- triclinic NbC$_{2}$O$_{4}$ (P$\bar{1}$): r²SCAN+rVV10 magnetic moment 0.00 μB/atom
- RbSe (P-62m): r²SCAN+rVV10 lowest optical vibration 40 cm⁻¹, highest vibration at Γ, with the longitudinal shift 268 cm⁻¹, total width of the hyperbolic ranges 48 cm⁻¹
- orthorhombic Er$_{3}$GaS$_{6}$ (Cmc2$_{1}$): HSE06 hybrid DFT (remark: 4f levels left out) computed band gap 3.09 eV [measured: band gap 3.08 eV (powder, optical absorption edge)]
- hexagonal Li$_{2}$IrPd (P$\bar{6}$m2): phonons alone in PBEsol, at 300 K, with spin-orbit coupling phonon-limited resistivity at 300 K, with spin-orbit coupling 8.09 μΩ cm, mean free path of electrons at 300 K, with spin-orbit coupling 17.8 nm
- LiCoAs (P4/nmm): r2SCAN meta-GGA largest atomic moment 0.84 μB, magnetisation 0.00 T, size of the spin polarisation at Fermi level 0.0 %, lead of parallel spins over the best other order -16 meV per magnetic atom
- rhombohedral Pt$_{2}$TeSe (R3m): r2SCAN meta-GGA resistivity at 300 K of a square wire 8 nm wide in r2SCAN 24.9 μΩ cm
- 3R-TaS$_{2}$ (R3m): vdW-DF-cx volume 19.0 Å³/atom [measured: TaS2 (Fmm2): volume 35.06 Å³/atom (diffraction)]
- K4S3Cl2 (Cmc21): r²SCAN+rVV10 density 2.11 g/cm³, energy above competing phases 23 meV/atom
- LiTa3Au2H4 (P4/mmm): r2SCAN meta-GGA density 14.35 g/cm³, energy above competing phases 120 meV/atom, cohesive energy 4.28 eV/atom, states at Fermi level 0.47 per eV per atom
- hexagonal Ni$_{2}$InSb (P$\bar{6}$m2): DFT (PBEsol) resistivity at 300 K 7.3 μΩ cm
- rhombohedral CsLuO$_{2}$ (R32): HSE06 hybrid DFT computed least direct gap 4.57 eV
- TlTaOI4 (C2/m): r²SCAN, of the electrons alone, at long wavelengths birefringence 0.420, refractive index 2.669
- tetragonal Ca$_{2}$InS$_{3}$ (I4/mmm): r²SCAN+rVV10 volume 22.7 Å³/atom
- rhombohedral RbCrO$_{2}$ (R$\bar{3}$m): r²SCAN+U+rVV10 (remark: the magnetic order is undecided) largest atomic moment 2.52 μB, magnetisation 0.68 T, lead of parallel spins over the best other order 0.0 meV per magnetic atom
- tetragonal RbCaAg$_{2}$Te$_{4}$ (I4mm): isotropic Eliashberg theory in PBEsol superconducting temperature by isotropic Eliashberg theory 0.0 K
- tetragonal Li$_{2}$Zn$_{2}$Ge (I4$_{1}$/amd): DFT (PBE) density 4.32 g/cm³, energy above competing phases 69 meV/atom, cohesive energy 2.04 eV/atom, states at Fermi level 0.23 per eV per atom